First-principles data

Zn2IrTa in I-4m2, #119 by r2SCAN meta-GGA → formation energy per atom -0.33 eV per atom
Sn3O4 in P21/c, #14 by HSE06 hybrid DFT → calculated largest gap near E_F 2.484 eV, calculated E_LUMO − E_HOMO 2.484 eV; vs expt.: Sn3O4 (P21/c): band gap 2.46 eV (powder, nanostructure, UV-vis diffuse reflectance)
MoCaBa2O6(010) slab in C2/m, #12, 11.7 Å film by HLE17 → calculated band gap E_g 2.18 eV
NbGe, (001) film, about 10 Å thick, with Ta for the outermost Nb by GGA-PBEsol → DOS near E_F (about ±0.2 eV) 0.478 states/eV per atom